Calculated properties

Compound; Space group; System; Method; Result; observed
sodium triniobate; Pmmn, #59; point defect N_O (site 4 of 5), substituted fraction x = 1/32; HSE; "calculated largest energy gap near the Fermi level 2.912 eV; calculated energy of the lowest unoccupied state relative to the highest occupied state 2.912 eV; total spin magnetic moment of the cell 1 Bohr magnetons; max. atomic spin moment ms 0.706 Bohr magnetons"; -
La₂Pt₆Zn; P-3m1, #164; -; PET-MAD-S 1.6 (machine-learned potential); "G_VRH 38.24 GPa; isotropic Young's modulus in the Voigt–Reuss–Hill (VRH) scheme 104.0 GPa; C11 200.9 GPa; C12 88.53 GPa; C13 98.82 GPa; C33 151.8 GPa"; -
NiC₂N₂S₂; C2/m, #12; -; LDA+U; max. atomic spin moment ms 1.437 Bohr magnetons; ordered moment 1.75 μB (for Ni, 1.5 K, neutron powder diffraction)
PdZrAs₂; P4/nmm, #129; -; PET-OMAD-S (machine-learned potential); heat of formation -0.81 eV atom⁻¹; -